[GW (G0W0@PBE)] PbTiO3 (PTO) [Amm2]: calculated minimum vertical band gap = 3.826 eV
[LDA] beta-tin nitride, -2% biaxial strain in the (11-20) plane: calculated minimum vertical band gap = 0.711 eV [measured: unstrained Sn3N4 (Fd-3m): band gap 1.6 eV (powder, soft X-ray absorption and emission spectroscopy)]
[HSE06@PBE] CaIrO3-type gallium(III) oxide: calculated minimum vertical band gap = 3.082 eV [measured: Ga2O3 (β, C2/m): smallest direct gap 4.9 eV (ARPES)]
[r2SCAN] GeSi3 [R3m]: calculated minimum vertical band gap = 1.368 eV
[HSE06@PBE] ordered Sn0.5Ge0.5S, two-dimensional (2D) nanosheet, -1.5% uniaxial strain in its plane, at right angles to a shortest lattice vector: calculated minimum vertical band gap = 1.981 eV
[GW (G0W0@PBE)] CsCl-type RbI [Pm-3m], at 1 GPa: calculated minimum vertical band gap = 5.650 eV [measured: RbI (rocksalt, Fm-3m) at ambient pressure: band gap 6.1 eV]
[HSE06@PBE] B1 quicklime, at 6 GPa: calculated minimum vertical band gap = 6.004 eV [measured: CaO (NaCl type, Fm-3m) at ambient pressure: smallest direct gap 6.88 eV (single crystal, 2 K, direct gap at X point)]
[RPBE] Ta2O5 (tantala) [Pmm2], -1% biaxial strain in the (001) plane: calculated minimum vertical band gap = 2.697 eV [measured: unstrained Ta2O5 (Amm2): band gap 4.0 eV (powder, diffuse reflectance)]
[GW (G0W0@PBEsol)] AlGa2PAs2 [I-4m2], +3% biaxial strain in the (001) plane: calculated minimum vertical band gap = 1.368 eV
[HSE06] ordered Sb2S1.5Se1.5 [P21/m], +1% biaxial strain in the (001) plane, other dimensions held: calculated minimum vertical band gap = 1.528 eV [measured: Sb2S1.5Se1.5 (alloy, Pnma): band gap 1.33 eV (nanostructure, optical absorption)]
[r2SCAN] Li2SbNbO6 [R-3], +2% uniaxial strain along [11-20]: calculated minimum vertical band gap = 3.741 eV
[GFN1-xTB (tight binding)] ordered Ge0.9Si0.1 [R3m], +1.5% shear strain between [1-100] and [0001] (remark: doubtful: the gap is so narrow that the bands may be crossed or inverted): calculated minimum vertical band gap = 0.076 eV